Computed values

## KNaBiCl6 [P312]
r²SCAN+rVV10 results
calculated smallest direct gap: 0.42 eV
calculated band gap including spin-orbit coupling: 0.35 eV

## sulvanite-type copper tantalum selenide
GW (G0W0 from r²SCAN) results
calculated smallest direct gap: 3.11 eV
calculated band gap including spin-orbit coupling: 2.62 eV
calculated spin-orbit-corrected direct band-gap energy: 3.08 eV
lab value: optical gap 2.35 eV (at an unstated temperature, by optical absorption)

## CaBiF6 [C2/m, No. 12]
HSE06 results
calculated smallest direct gap: 1.62 eV
calculated band gap including spin-orbit coupling: 1.39 eV

## Li2Cu2PaTe4 [C2/m, No. 12]
HSE06 results
calculated smallest direct gap: 0.37 eV

## chalcopyrite ZnSnN2 [I-42d]
GW (G0W0 from r²SCAN) results
calculated smallest direct gap: 1.12 eV
calculated band gap including spin-orbit coupling: 1.11 eV
calculated spin-orbit-corrected direct band-gap energy: 1.11 eV

## ordered Na0.5Li0.5CeS2 [Imma, No. 74]
HSE06 results
calculated smallest direct gap: 2.50 eV

## monoclinic Cu2GeS3 [Cc], on the r2SCAN structure
G0W0 from HSE06 results
calculated smallest direct gap: 1.42 eV
lab value: band gap 1.59 eV (exciton photoluminescence)

## Ba4AsS2 [Cmcm, No. 63]
r²SCAN+rVV10 results
calculated smallest direct gap: 0.21 eV

## TiAuIn [F-43m]
GW (G0W0 from r²SCAN) results
calculated smallest direct gap: 0.95 eV
calculated spin-orbit-corrected direct band-gap energy: 0.85 eV

## SrMg2FeH8 [P-3m1, No. 164]
GW (G0W0 from r²SCAN) results
calculated smallest direct gap: 3.58 eV
calculated band gap including spin-orbit coupling: 3.44 eV
calculated spin-orbit-corrected direct band-gap energy: 3.57 eV

## Sr4V2O4(Se2O5)(SeO3)4 [Fdd2, No. 43], on the r2SCAN structure
G0W0 from PBE results
calculated smallest direct gap: 5.08 eV
lab value: band gap 2.66 eV (powder, UV-vis diffuse reflectance)

## full-Heusler Fe2TaAl
GW (G0W0 from r²SCAN) results
calculated smallest direct gap: 0.68 eV
spectral weight of the quasiparticle peak at the VBM: 0.70
calculated band gap including spin-orbit coupling: 0.59 eV
calculated spin-orbit-corrected direct band-gap energy: 0.63 eV

## Cu2HgGeSe3S [Cm, No. 8]
GW (G0W0 from HSE06) results
calculated smallest direct gap: 0.80 eV

## delafossite CuFeO2 [R-3m]
HSE06 results
calculated smallest direct gap: 1.85 eV

## Cd2OS [I-42d, No. 122]
GW (G0W0 from r²SCAN) results
calculated smallest direct gap: 1.48 eV

## spinel mercury indium sulfide
MS2 results
calculated smallest direct gap: 1.12 eV
lab value: smallest direct gap 1.75 eV (optical reflection)